Calculated properties

* AcCsSeTe (R3m, No. 160), -1.6% axial strain in the [0001] direction: PET-OMat-S (machine-learned potential) (remark: without LO-TO splitting) maximum zone-center phonon frequency (no LO-TO splitting) 124 1/cm
* Nb2TaSiC4 (P3m1, No. 156), 4.5 GPa: HSE06 (remark: without LO-TO splitting) maximum zone-center phonon frequency (no LO-TO splitting) 763 1/cm
* MoCr3Nb2 (R-3m, No. 166), biaxially strained by -1% in the (0001) plane: PBEsol (remark: without LO-TO splitting) maximum zone-center phonon frequency (no LO-TO splitting) 406 1/cm
* YPdP (P63/mmc): PET-OMat-S (machine-learned potential) (remark: without LO-TO splitting) maximum zone-center phonon frequency (no LO-TO splitting) 303 1/cm
* stannite-type InMn2CuSe4, (001) plane strained biaxially by -2.25%, remaining dimensions unchanged: SevenNet-0 (machine-learned potential) (remark: without LO-TO splitting) maximum zone-center phonon frequency (no LO-TO splitting) 208 1/cm
* Y2SiMoO8 (I-4), +2.4% biaxial strain in the (001) plane, other dimensions held: r2SCAN+D3(BJ)-ATM (remark: without LO-TO splitting) maximum zone-center phonon frequency (no LO-TO splitting) 874 1/cm
* Hg2Cd3S4Se (R3m), +3% biaxial strain in the (0001) plane, other dimensions held: Stillinger-Weber (force field) (remark: without LO-TO splitting) maximum zone-center phonon frequency (no LO-TO splitting) 355 1/cm
* CuLuSi (P63mc, No. 186): HSEsol (remark: without LO-TO splitting) maximum zone-center phonon frequency (no LO-TO splitting) 327 1/cm
* Pt9NiMn2 (P-3m1, No. 164), biaxially strained by +0.8% in the (0001) plane: r²SCAN (remark: without LO-TO splitting) maximum zone-center phonon frequency (no LO-TO splitting) 211 1/cm
* ordered In0.75Ga0.25As0.75Sb0.25 (Pm, No. 6), +0.75% axial strain in the [001] direction: PET-OMat-S (machine-learned potential) (remark: without LO-TO splitting) maximum zone-center phonon frequency (no LO-TO splitting) 209 1/cm
* rhombohedral LaGaO3 (R-3c): AM05 (remark: without LO-TO splitting) maximum zone-center phonon frequency (no LO-TO splitting) 692 1/cm
* TlNa2CsCl4 (P2/m, No. 10): PET-OMat-S (machine-learned potential) (remark: without LO-TO splitting) maximum zone-center phonon frequency (no LO-TO splitting) 162 1/cm
* Cs2MoCl5 (P4/mmm): PBEsol (remark: not the ground state; without LO-TO splitting) maximum zone-center phonon frequency (no LO-TO splitting) 293 1/cm
* bismuth niobate (C2/c, No. 15), biaxially strained by -1% in the (001) plane: PBEsol (remark: without LO-TO splitting) maximum zone-center phonon frequency (no LO-TO splitting) 736 1/cm [measured: unstrained BiNbO4 (Pnna): highest zone-centre phonon 894 cm⁻¹ (powder, Raman scattering at room temperature)]
* SrCoO6I (P312): HSE06 (remark: without LO-TO splitting) maximum zone-center phonon frequency (no LO-TO splitting) 738 1/cm
* molybdenum mononitride (P63/mmc, No. 194), +0.5% axial strain in the [0001] direction: HSE12s (remark: without LO-TO splitting) maximum zone-center phonon frequency (no LO-TO splitting) 655 1/cm
* ordered Hg0.5Zn0.5S0.5Te0.5 (I212121, No. 24), -0.75% axial strain in the [001] direction: r²SCAN (remark: without LO-TO splitting) maximum zone-center phonon frequency (no LO-TO splitting) 290 1/cm
* CdAg2S4 (I41/a, No. 88): r²SCAN (remark: without LO-TO splitting) maximum zone-center phonon frequency (no LO-TO splitting) 352 1/cm
* Cd6PbTe7 (R3m): PBEsol (remark: without LO-TO splitting) maximum zone-center phonon frequency (no LO-TO splitting) 157 1/cm
* Sr2SiS4 (Ama2): PBEsol (remark: without LO-TO splitting) maximum zone-center phonon frequency (no LO-TO splitting) 522 1/cm
* Al3Li2Sr (P6/mmm, No. 191): HSE06 (remark: without LO-TO splitting) maximum zone-center phonon frequency (no LO-TO splitting) 430 1/cm
* CaTiIr2Ge (I-4m2): PET-OMat-S (machine-learned potential) (remark: without LO-TO splitting) maximum zone-center phonon frequency (no LO-TO splitting) 273 1/cm
* CuNb2 (Fmmm, No. 69): PBEsol (remark: without LO-TO splitting) maximum zone-center phonon frequency (no LO-TO splitting) 216 1/cm
* CoGe2 (Cmce), +0.75% biaxial strain in the (001) plane: PBEsol (remark: without LO-TO splitting) maximum zone-center phonon frequency (no LO-TO splitting) 292 1/cm
* Sn4Au3 (C2/m, No. 12): PBEsol (remark: without LO-TO splitting) maximum zone-center phonon frequency (no LO-TO splitting) 147 1/cm
* lead(IV) oxide (I4/m, No. 87), -1.5% axial strain in the [110] direction: HSE06 (remark: without LO-TO splitting) maximum zone-center phonon frequency (no LO-TO splitting) 659 1/cm [measured: unstrained PbO2 (P42/mnm): highest zone-centre phonon 653 cm⁻¹ (Raman)]
* RhMo3 (Fm-3m, No. 225): r²SCAN (remark: without LO-TO splitting) maximum zone-center phonon frequency (no LO-TO splitting) 183 1/cm
* In4BAs3Sb2 (R3m, No. 160): PBEsol (remark: without LO-TO splitting) maximum zone-center phonon frequency (no LO-TO splitting) 581 1/cm
* Rh2CuGa (Fm-3m): HSE06 (remark: without LO-TO splitting) maximum zone-center phonon frequency (no LO-TO splitting) 236 1/cm
* InIrTiCa (F-43m, No. 216): PBEsol (remark: without LO-TO splitting) maximum zone-center phonon frequency (no LO-TO splitting) 267 1/cm
* Hg8S6TeSe (Pm): MACE-MPA-0 (machine-learned potential) (remark: without LO-TO splitting) maximum zone-center phonon frequency (no LO-TO splitting) 243 1/cm
* SrAuGe3 (I4mm): PET-OMAD-S (machine-learned potential) (remark: without LO-TO splitting) maximum zone-center phonon frequency (no LO-TO splitting) 216 1/cm